At the M06-SX level, rock-salt scandium monosulfide (ε_[001] = -1.5%, uniaxial) shows a calculated VBM–CBM gap of 0.00 eV. Experimentally, unstrained ScS (Fm-3m) has a band gap of 0 eV (a metal, no gap).
According to r2SCAN+D3(BJ), monoclinic VSeCl (No. 11) (remark: doubtful: it relaxed to a cell whose proportions differ from the given one's by over 8%) has a calculated VBM–CBM gap of 0.58 eV.
At the optB88-vdW level, tetragonal Ga₂ZnMgSr (No. 119) shows a c33 of 85.98 GPa, a c44 of 38.31 GPa, a Poisson's ratio (Hill) of 0.226, a longitudinal sound speed in the polycrystalline material of 4.425 km/s, a polycrystalline transverse sound velocity of 2.631 km/s and an elastic-constant Debye temperature TD of 308.9 K.
At the DFT (PBEsol) level, cubic PdAuY₂ (No. 225) shows a minimum optical phonon frequency ω_min at the Γ point (imaginary modes negative) of 47.60 cm^-1, a λe-ph of 0.674 and an electronic mean free path ℓ at room temperature of 4.218 nm.
At the rMS-RPBEl level, rhombohedral PbGe₃ (No. 160) (remark: doubtful: it includes the strain energy of another functional's geometry) shows an enthalpy of formation of 0.19 eV/atom.
According to DFT (PBEsol), cubic NbSi (No. 225) has a DOS within ~0.2 eV of EF of 0.695 states/eV per atom, an average Fermi velocity of 5.347 10⁵ m/s, an unscreened plasma energy averaged over polarisation directions of 5.817 eV, a direction-averaged ρλ of 8.098 10⁻¹⁶ Ω m² and a total energy with respect to the Cmcm structure of 380.0 meV/atom.
According to vdW-DF3-opt1, 1T-hafnium diselenide (uniaxial strain ∥ [1-100]: +1.6%, transverse dimensions constant) (remark: without LO-TO splitting) has a top zone-centre optical mode of 212 cm^-1.
At the OFR2 level, WOBr3 (C2/m) (+1% uniaxial strain along [100]) shows a DOS within ~0.2 eV of EF of 0.937 states/eV per atom.
According to HSE06 hybrid DFT, tetragonal Co₂PtSc (No. 123) (under 10 GPa) (remark: without LO-TO splitting) has a top zone-centre optical mode of 295 cm^-1.
According to DFT-LDA, orthorhombic Pt₆FeMn₂Mg₃ (No. 65) (remark: not the ground state; doubtful: it includes the strain energy of another functional's geometry) has a ΔE_mix vs. P4/mmm MgFePt₂ and P4/mmm MgMnPt₂ of 13.33 meV/atom.
At the r2SCAN+D3(BJ) level, monoclinic Au₂Br₃Cl (No. 6) shows a DOS within ~0.2 eV of EF of 0.736 states/eV per atom.
According to LAK, Sn3GeRuP4 (P1) (remark: doubtful: it includes the strain energy of another functional's geometry) has an enthalpy of formation of -0.09 eV/atom.
According to r2SCAN meta-GGA, monoclinic PbAuCl₃ (No. 6) (at the lattice parameters of AgPbCl₃) has a calculated VBM–CBM gap of 3.60 eV.
According to HISS, rock-salt InN (Fm-3m) (-0.5% uniaxial strain along [111]) has a calculated min. direct gap of 3.020 eV, an energy relative to the unstrained structure of 0.348 meV/atom and a uniaxial normal stress (compression negative) of -1.831 GPa. Measurements on unstrained InN (P63mc) find a band gap of 0.7 eV (photoluminescence).
According to r2SCAN meta-GGA, cubic platinum (Pt) (No. 225) (under biaxial strain of +1% in the (110) plane, other dimensions fixed) has a λe-ph of 0.757 and an electronic mean free path ℓ at room temperature of 4.573 nm. In experiments on unstrained Pt (Fm-3m), the electron–phonon coupling constant is 0.6 (empirical, from tunnelling, Tc and specific heat).
At the DFT (PBEsol) level, cubic NiCa₄ (No. 221) shows an unscreened plasma energy averaged over polarisation directions of 3.405 eV, a direction-averaged ρλ of 20.36 10⁻¹⁶ Ω m², a Poisson's ratio (Hill) of 0.252, a longitudinal sound speed in the polycrystalline material of 4.644 km/s, a polycrystalline transverse sound velocity of 2.675 km/s and an elastic-constant Debye temperature TD of 275.2 K.
At the HSE06 hybrid DFT level, GeBi2Se4 (R-3m) (at 1 GPa) shows a calculated min. direct gap of 0.756 eV.
According to r2SCAN+rVV10, Ni2CuSn (I4/mmm) (+1% biaxial strain in the (001) plane) has a DOS within ~0.2 eV of EF of 0.562 states/eV per atom, an average Fermi velocity of 5.304 10⁵ m/s, an energy relative to the unstrained structure of 0.815 meV/atom and an average of the two in-plane principal stresses (tension taken as positive) of 0.507 GPa.
At the HSE06 hybrid DFT level, cubic Co₃Mo (No. 221) (remark: doubtful: it includes the strain energy of another functional's geometry) shows an enthalpy of formation of 0.45 eV/atom. In the lab, Co3Mo (P63/mmc) shows a formation enthalpy of -21.2 kJ/mol (298 K, solid-electrolyte emf data).
According to HISS, Ta2TiSi3C6 (P3m1) (+1.2% shear strain between [0001] and [11-20]) has a DOS within ~0.4 eV of EF of 0.237 states/eV per atom, an energy relative to the unstrained structure of 0.251 meV/atom and a τ of 0.709 GPa.
At the PBEsol+DMFT level, Hf2ZrTiN4 (P4mm) shows a largest local d moment surviving at long times in the paramagnet of 0.147 Bohr magnetons, a largest instantaneous d-shell magnetic moment of 1.447 Bohr magnetons and a quasiparticle mass enhancement of 1.110.
According to DFT (PBEsol), tetragonal ZnMgSi₂P₄ (No. 82) has an enthalpy of formation of -0.35 eV/atom.
At the r2SCAN meta-GGA level, tetragonal GaMnSi (No. 139) ((001)-plane biaxial strain: -1%) shows a V/N of 13.0 Å^3/atom.
At the HSE06 hybrid DFT level, zinc-blende scandium nitride (No. 216) shows a calculated VBM–CBM gap of 3.64 eV. Experiment gives ScN (rock salt, Fm-3m) a band gap of 1.2 eV (ARPES).
At the r2SCAN+D3(BJ) level, triclinic NbTe₂Br₂ (No. 2) shows an enthalpy of formation of -0.79 eV/atom.
At the HSE12 level, rhombohedral Hg₂Pb₃Se₅ (No. 160) shows a calculated min. direct gap of 1.509 eV.
According to DFT (PBEsol), trigonal AlGa₂In₃N₆ (No. 156) (remark: doubtful: the gap is so narrow that the bands may be inverted) has a reciprocal of the direction-averaged inverse hole effective mass of 0.208 m₀.
According to r2SCAN meta-GGA, rhombohedral Y₂TeSe (No. 160) (uniaxial strain ∥ [11-20]: +1.5%, transverse dimensions constant) (remark: doubtful) has an average Fermi velocity of 2.803 10⁵ m/s.
According to SevenNet-l3i5 (machine-learned potential), monoclinic TiZrSr₂O₆ (No. 12) has a V/N of 13.3 Å^3/atom.
At the PET-OMat-S (machine-learned potential) level, SrO2 (C2/c) shows an orientation-averaged phonon thermal conductivity at room temperature of 5.402 W/(m K) and a mean phonon thermal conductivity κph at room temperature, excluding phonon-isotope scattering of 5.413 W/(m K).
At the HISS level, orthorhombic Pb₃Rh₅ (No. 65) shows a V/N of 16.7 Å^3/atom.
At the DFT-LDA level, cubic V₇Ge (No. 200) shows a DOS within ~0.2 eV of EF of 0.938 states/eV per atom.